DFT results

Q: What does LAK give for In5Sn7 (space group I4mm) (remark: doubtful: it includes the strain energy of another functional's geometry)?
A: The formation energy per atom is 0.2 eV per atom.

As measured, TaC (Fm-3m) has a formation enthalpy of -144.1 kJ/mol (compiled thermochemical value).
Q: What does r²SCAN give for cubic tantalum carbide?
A: The formation energy per atom is -0.7 eV per atom.

Task: estimate the PET-OMAD-S (machine-learned potential) result for Ga3SbBi2 (space group P3m1).
Answer: formation energy per atom 0.0 eV per atom

Experimentally, Bi2SeTe2 (R-3m) has a formation enthalpy of -101.6 kJ/mol (powder, 298 K, EMF of concentration cells).
Task: estimate the DFT-LDA result for Bi2SeTe2 (space group C2/m).
Answer: formation energy per atom -0.2 eV per atom

Q: What does PBE+U give for Eu2Cu3Si5 (space group Ibam)?
A: The formation energy per atom is -0.3 eV per atom.

Task: estimate the PW91 result for ScBiGa2O6 (space group R3) (remark: doubtful: it includes the strain energy of another functional's geometry).
Answer: formation energy per atom -2.0 eV per atom

Q: What does PET-OMAD-S (machine-learned potential) give for MgAl4GeN6 (space group Cm)?
A: The formation energy per atom is -1.2 eV per atom.

Task: estimate the MACE-MPA-0 (machine-learned potential) result for InB4N5 (space group R3m) (remark: doubtful: it relaxed to a cell whose proportions differ from the given one's by over 8%).
Answer: formation energy per atom -0.6 eV per atom

Q: What does SevenNet-0 (machine-learned potential) give for Si4C3Ge (space group R3m) (remark: doubtful: it includes the strain energy of another functional's geometry)?
A: The formation energy per atom is 0.0 eV per atom.

Q: What does SevenNet-0 (machine-learned potential) give for MnPtPdNi5 (space group Pmmm)?
A: The formation energy per atom is 0.0 eV per atom.

Task: estimate the GGA-PBE result for InAlO3 (space group Pm-3m).
Answer: formation energy per atom -1.8 eV per atom

Q: What does GGA-PBE give for Mn2PI (space group Cm)?
A: The formation energy per atom is -0.2 eV per atom.

Q: What does PET-OMAD-S (machine-learned potential) give for ZrHfCN (space group R3m)?
A: The formation energy per atom is -1.5 eV per atom.

Task: estimate the GGA-PBE result for Sc2ZnO4 (space group R3m).
Answer: formation energy per atom -2.9 eV per atom

In experiments on KCl (Fm-3m), the formation enthalpy is -435.9 kJ/mol (sylvite, 298 K).
Q: What does PET-OMAD-S (machine-learned potential) give for sylvite (potassium chloride)?
A: The formation energy per atom is -2.0 eV per atom.

Q: What does GGA-PBE give for CaMnSO2 (space group P4/mmm) (remark: doubtful: it includes the strain energy of another functional's geometry)?
A: The formation energy per atom is -1.6 eV per atom.

In experiments on CaF2 (fluorite, Fm-3m), the formation enthalpy is -1228 kJ/mol, or -4.2425 eV/atom (298.15 K).
Q: What does PW91 give for CaF2 (space group Pnma)?
A: The formation energy per atom is -3.9 eV per atom.

Q: What does RPBE give for Na2VCS (space group P-6m2) (remark: doubtful: it includes the strain energy of another functional's geometry)?
A: The formation energy per atom is 0.1 eV per atom.

Q: What does DFT-LDA give for InGaPAs (space group P3m1)?
A: The formation energy per atom is -0.3 eV per atom.

Q: What does MACE-MPA-0 (machine-learned potential) give for Na2TaNbO6 (space group C2)?
A: The formation energy per atom is -2.6 eV per atom.

Task: estimate the PBE+D3(BJ) result for SnCdO2 (space group P4mm).
Answer: formation energy per atom -1.0 eV per atom

Q: What does GGA-PBE give for PdBrI (space group R3m) (remark: doubtful: it includes the strain energy of another functional's geometry)?
A: The formation energy per atom is -0.3 eV per atom.

Q: What does PBE+D3(BJ) give for NbSeTe (space group P-6m2)?
A: The formation energy per atom is -0.6 eV per atom.

Task: estimate the MACE-MPA-0 (machine-learned potential) result for PbTa4C4Sn (space group P3m1).
Answer: formation energy per atom 0.1 eV per atom